LDA run on hafnium carbide (HfC) in P6̄m2, no. 187 finished: theoretical Eg = 0.0 eV
PBEsol run on titanium hafnium silicide (TiHfSi₄) in F222, no. 22 finished: atomic volume = 15 A^3/atom
HSE06@PBE run on cadmium zinc selenide (Cd₃ZnSe₄) in P3m1, no. 156 finished: theoretical minimum direct band gap = 1.354 eV
PBEsol run on calcium copper titanate (CaCu₃Ti₄O₁₂) in Im3̄, no. 204, +0.75% isotropic strain within the (111) plane finished: magnetization M = 0.1 μB/atom
LDA run on HfTi2VO8 in P2, +1% uniaxial strain along [010] finished: magnetization M = 0.1 μB/atom
PET-MAD-S 1.6 (machine-learned potential) run on hafnium tantalum molybdenum carbide (HfTa₂MoC₄) in R3m, no. 160 (remark: without LO-TO splitting) finished: top zone-centre optical mode = 650 cm⁻¹
PET-OMat-S (machine-learned potential) run on hafnium tantalum carbide (HfTaC₂) in P4̄m2, no. 115 finished: minimum optical phonon frequency ω_min at the Γ point (imaginary modes negative) = 121.4 cm⁻¹
PET-MAD-S 1.6 (machine-learned potential) run on CdZnSSe in P3m1, no. 156 finished: C44 = 17.22 GPa, Poisson's ratio from the Hill-averaged bulk and shear moduli = 0.343, vL (polycrystal) = 4.192 km s⁻¹, S-wave velocity of the polycrystalline material = 2.049 km s⁻¹, Debye temperature from elastic constants = 237.5 K
PBEsol run on scandium indium nitride (Sc₃In₂N₅) in R3̄m, no. 166, +1.5% isotropic strain within the (0001) plane finished: direction-averaged hole mass mh (harmonic mean) = 0.573 m₀, elastic strain energy = 6.987 meV atom⁻¹, average in-plane stress (tensile positive) = 6.408 GPa
PBE run on TaNbN2 in C2 (remark: doubtful) finished: electron effective mass m* = 0.48 m₀
r2SCAN run on cesium copper iodide (CsCu₂I₃) in Cmcm, no. 63, +0.75% isotropic strain within the (010) plane finished: atomic volume = 37 A^3/atom; vs lab value: unstrained CsCu2I3 (Cmcm): volume 34.94 Å³/atom (diffraction)
PBE+U run on Sr2Y2Ni4O11 in Cmmm finished: cell parameter a = 7.767 Å, length of lattice vector b = 15.14 Å, c-axis length = 3.771 Å